Simulation summary

1. ordered Si0.5Ge0.5 (No. 44): PET-OMAD-S (machine-learned potential) atomic volume 22.4 Å3/atom
2. zinc-blende ZnS (No. 216), uniaxial [111] strain of -0.8%: PET-OMAD-S (machine-learned potential) atomic volume 19.1 Å3/atom [experiment: unstrained ZnS (F-43m): volume = 20.51 Å³/atom (diffraction)]
3. BN (No. 216), uniaxial [110] strain of -2%: DFT-PBEsol atomic volume 5.8 Å3/atom [experiment: unstrained BN (F-43m): volume = 5.91 Å³/atom (diffraction)]
4. Li2RhAl (No. 216): SCAN atomic volume 13.1 Å3/atom [experiment: volume = 13.57 Å³/atom (diffraction)]
5. ordered Ga0.5Al0.5P (No. 156): DFT-PBEsol atomic volume 20.3 Å3/atom
6. Mo2IrCu (No. 99): PET-OMat-S (machine-learned potential) atomic volume 14.6 Å3/atom
7. B1 SrSe, (001)-plane biaxial strain: +1.5%: PET-OMat-S (machine-learned potential) atomic volume 32.1 Å3/atom [experiment: unstrained SrSe (Fm-3m): volume = 30.23 Å³/atom (diffraction)]
8. rock-salt CaTe, at 8 gigapascals: DFT-PBEsol atomic volume 27.0 Å3/atom [experiment: CaTe (Fm-3m) at ambient pressure: volume = 31.93 Å³/atom (diffraction)]
9. Hf2NbCN2 (P3m1): DFT-r2SCAN atomic volume 11.6 Å3/atom
10. rock-salt RbI (No. 225), at 2 gigapascals: DFT-PBEsol atomic volume 42.7 Å3/atom [experiment: RbI (Fm-3m) at ambient pressure: volume = 49.21 Å³/atom (diffraction)]
11. ScAu2 (No. 139): DFT-PBEsol atomic volume 17.8 Å3/atom
12. wurtzite AlSb: PET-OMat-S (machine-learned potential) atomic volume 30.2 Å3/atom [experiment: AlSb (F-43m): volume = 28.86 Å³/atom (diffraction)]